According to DFT (LDA), Y2OTe2 (P-6m2) (remark: doubtful: it includes the strain energy of another functional's geometry) has an energy of formation of -1.98 eV/atom.

According to r2SCAN+rVV10, MoNbS4 (C2/m) has an energy of formation of -1.16 eV/atom.

According to DFT-PBE, Rb3Cs3Cl3IBr2 (Cmm2) (remark: doubtful: it includes the strain energy of another functional's geometry) has an energy of formation of -2.05 eV/atom.

At the MACE-MPA-0 (machine-learned potential) level, SrZrO3 (Imma) shows an energy of formation of -3.40 eV/atom. As measured, SrZrO3 (orthorhombic perovskite, Pnma) has a formation enthalpy of -1768 kJ/mol (powder, 298.15 K, emf third-law analysis combined with binary oxide data).

According to DFT (LDA), Al5GaP3As3 (P31m) (remark: doubtful: it includes the strain energy of another functional's geometry) has an energy of formation of -0.48 eV/atom.

At the rev-vdW-DF2 level, Ga3InSc4N8 (P2/m) (remark: doubtful: it includes the strain energy of another functional's geometry) shows an energy of formation of -1.02 eV/atom.

According to DFT-PBE, Cd2Zn2SeTe3 (R3m) has an energy of formation of -0.49 eV/atom.

At the DFT (LDA) level, a two-dimensional crystal of MoTiS4 (Cm) (1 layer) (remark: doubtful: it includes the strain energy of another functional's geometry) shows an energy of formation of -1.09 eV/atom.

According to DFT-PBE, SnSi5 (I-4m2) (remark: doubtful: it includes the strain energy of another functional's geometry) has an energy of formation of 0.11 eV/atom.

According to DFT-PBE, VZrTe8 (P422) has an energy of formation of -0.37 eV/atom.

According to SevenNet-0+D3(BJ) (machine-learned potential), AlGa2ScO6 (R3) has an energy of formation of -2.65 eV/atom.

According to PBE+D3(BJ), dibismuth tritelluride (R-3m) has an energy of formation of -0.22 eV/atom. As measured, it has a formation enthalpy of -77.4 kJ/mol (298 K).

At the optB88-vdW level, MoTa3Se8 (Cm) (remark: doubtful: it includes the strain energy of another functional's geometry) shows an energy of formation of -0.77 eV/atom.

According to DFT (LDA), β-SbO2 (C2/c) has an energy of formation of -1.51 eV/atom. When Sb2O4 (phase not stated) is measured, the formation enthalpy is -907.5 kJ/mol (298 K).

According to PET-MAD-S 1.6 (machine-learned potential), Ga2CaSb2 (R-3m) has an energy of formation of -0.56 eV/atom.

At the DFT (LDA) level, lithium gallium ditelluride (R3m) (remark: doubtful: it includes the strain energy of another functional's geometry) shows an energy of formation of -0.47 eV/atom.

According to DFT-PBE, AlInScN3 (P3m1) (remark: doubtful: it includes the strain energy of another functional's geometry) has an energy of formation of -1.00 eV/atom.

At the DFT-PBEsol level, Nb5Hf3N8 (Amm2) (remark: doubtful: it includes the strain energy of another functional's geometry) shows an energy of formation of -1.51 eV/atom.

At the DFT-PBE level, CrSi2-type tantalum digermanide shows an energy of formation of -0.23 eV/atom.

At the PBE+D3 level, SnSiO4 (Pmn21) (remark: doubtful: it includes the strain energy of another functional's geometry) shows an energy of formation of -2.04 eV/atom.

At the DFT-PBEsol level, Al2In6Sb7As (Cm) shows an energy of formation of -0.10 eV/atom.

At the DFT-PBE level, SnGe3 (C2/m) (remark: doubtful: it includes the strain energy of another functional's geometry) shows an energy of formation of 0.07 eV/atom.

According to PET-OMAD-S (machine-learned potential), VHfN2 (P-6m2) has an energy of formation of -1.49 eV/atom.

At the PBE+D3(BJ) level, W3NbS4Se4 (P3m1) shows an energy of formation of -0.79 eV/atom.